compound	space group	case	theory	result	experiment
Zr₃ReAl₃Si₂	No. 189	-	BLYP	D(E) averaged from about 0.2 eV below to about 0.2 eV above E_F 0.564 states/eV per atom	-
carbon tetrabromide	No. 15	at 8 GPa	EV93	calculated energy band gap 2.59 eV	-
alpha-Ti	P63/mmc	-	DFT (PBEsol)	D(E) averaged from about 0.2 eV below to about 0.2 eV above E_F 1.136 states/eV per atom; average v_F 2.539 10⁵ m/s	-
HfVS2Se2	P-3m1	-	PBEsol+DMFT	max. long-lived d moment (PM state) 0.881 μ_B; maximum instantaneous local moment of a d shell 1.979 μ_B; quasiparticle mass enhancement 1.872	-
Pd₅Ni₄	No. 71	+2% uniaxial strain along [100]	r2SCAN meta-GGA	unit-cell edge length a 2.772 Å; b lattice parameter 8.088 Å; length of lattice vector c 10.73 Å; density ρ 10.59 g/cc; mean NN distance 2.568 Å; shortest Pd–neighbor distance in the first coordination shell 2.547 Å	-
SnSiN2	Ima2	at 5 GPa	evGW0@PBEsol	calculated direct band gap 2.131 eV	-
C₃H₉ClSi	No. 11	at 8 GPa	DFT-LDA	calculated direct band gap 5.856 eV	-
bismuth tungstate	No. 12	-	r2SCAN meta-GGA	shortest W–neighbor distance in the first coordination shell 1.781 Å; maximum first-shell bond length around tungsten 2.185 Å	-
Au3AgBi2In2	Cm	-	DFT (PBEsol)	E_form -0.02 eV/atom	-
RbAuSe	No. 63	+1% biaxial strain in the (001) plane	DFT (PBEsol)	volume 32.3 Å³ per atom	unstrained RbAuSe (Cmcm): volume 31.76 Å³/atom (diffraction)
MgRuAl	Amm2	on the lattice of MgRuGa	vdW-DF-cx	D(E) averaged from about 0.2 eV below to about 0.2 eV above E_F 0.373 states/eV per atom	-
TaCo₂Al₅	No. 139	-	HISS+SOC	elastic stiffness constant C33 302.3 GPa; elastic stiffness constant C44 129.7 GPa; VRH Poisson's ratio 0.192; polycrystalline longitudinal elastic wave velocity v_l 7.113 km/s; transverse sound velocity v_t of the polycrystalline aggregate 4.391 km/s; elastic Debye temperature θ_D 609.2 K	-